Cs2NbI2Br4 (space group I4/mmm, tetragonal)
functional: r2SCAN+rVV10
computed bandgap energy: 0.1 eV

C10H11ClN2O2S (space group P-1, triclinic)
functional: HSE06 hybrid DFT
computed bandgap energy: 3.9 eV

vanadium sulfide (V9S8) (space group P1, triclinic)
functional: HSE06 hybrid DFT
computed bandgap energy: 0.7 eV

beta-CdP2
functional: HSE06 hybrid DFT
computed bandgap energy: 2.1 eV
experiment: band gap 2.06 eV (single crystal, 300 K)

cesium potassium gold fluoride (Cs2KAuF6) (space group Fm-3m, cubic)
functional: HSE06 hybrid DFT
computed bandgap energy: 3.1 eV

Li2MnGe3O8 (space group R-3m, rhombohedral)
functional: HSE06 hybrid DFT
computed bandgap energy: 2.9 eV

FeTi2(PO4)3 (space group R-3c)
functional: r2SCAN+U
computed bandgap energy: 0.3 eV

lanthanum nickel rhodium silicide (LaNiRhSi2) (space group P4/nmm, tetragonal)
functional: r2SCAN meta-GGA
computed bandgap energy: 0.0 eV